{"compound": "KAlMo2O8", "space_group": "P-3m1", "system": "(0001) plane strained biaxially by +1.2%", "method": "DFT-PBE", "remark": "doubtful", "mh* (harmonic average over directions) [mₑ]": 2.877}
{"compound": "RuWO5", "space_group": "I4mm", "system": "[100]–[001] shear strain: +2.25%", "method": "DFT-HSE06", "net spin moment [Bohr magnetons per atom]": 0.3}
{"compound": "Au2CuInSn", "space_group": "P3m1", "method": "PET-OMAD-S (machine-learned potential)", "isotropic shear modulus μ (Hill approximation) [GPa]": 14.17, "VRH-averaged elastic modulus E [GPa]": 40.41, "single-crystal elastic constant C11 [GPa]": 118.6, "single-crystal elastic constant C12 [GPa]": 93.23, "single-crystal elastic constant C13 [GPa]": 63.92, "single-crystal elastic constant C33 [GPa]": 136.6}
{"compound": "AlInSeTe2", "system": "nanosheet, in the unit cell of SbInSeTe2", "method": "DFT-PBEsol", "nearest-neighbor distance averaged over all atoms [Å]": 2.808, "thickness d from the bottommost to the topmost atom [Å]": 6.293, "⟨dNN⟩ (Al site, 6-fold coordination) [Å]": 2.812}
{"compound": "HTiS2", "space_group": "Cmcm", "method": "PET-OMat-S (machine-learned potential)", "formation energy per atom [eV/atom]": -0.9}
{"compound": "zinc-blende GaP", "method": "DFT-PBEsol", "E − EWZ [meV atom⁻¹]": -8.95}
{"compound": "β-Si3N4", "space_group": "P63/m", "system": "-0.8% biaxial strain in the (10-10) plane", "method": "MACE-MPA-0 (machine-learned potential)", "V/N [Å3/atom]": 10, "lab value": "unstrained Si3N4 (P63/m): volume = 10.39 Å³/atom (150 K, diffraction)"}
{"compound": "In2S3", "space_group": "Imm2", "method": "PBEsol+D3", "calculated band-gap energy [eV]": 0.8, "lab value": "In2S3 (β, I41/amd): band gap = 2.0 eV"}
{"compound": "SnPtS2Se2", "system": "nanosheet, uniaxial strain of +2% in the sheet plane, transverse to the shortest primitive vector", "method": "DFT-r2SCAN", "electron effective mass m* [mₑ]": 0.47}
{"compound": "GeHfO3", "space_group": "Pm-3m", "method": "DFT-PBEsol", "frequency of the lowest Γ-point optical mode (negative values denote imaginary frequencies) [cm^-1]": -233.4}
{"compound": "Ba2ZrTiO6", "space_group": "P4/mmm", "system": "-2% biaxial strain in the (001) plane", "method": "rigid-ion Morse (force field)", "elastic strain energy [meV atom⁻¹]": 12.49, "average in-plane normal stress (+ tensile, − compressive) [GPa]": -7.585}
{"compound": "anatase TiO2", "system": "[001] axis strained uniaxially by -2.25%", "method": "Buckingham (force field)", "elastic strain energy [meV atom⁻¹]": 3.088, "uniaxial stress (+ tensile, − compressive) [GPa]": -3.917}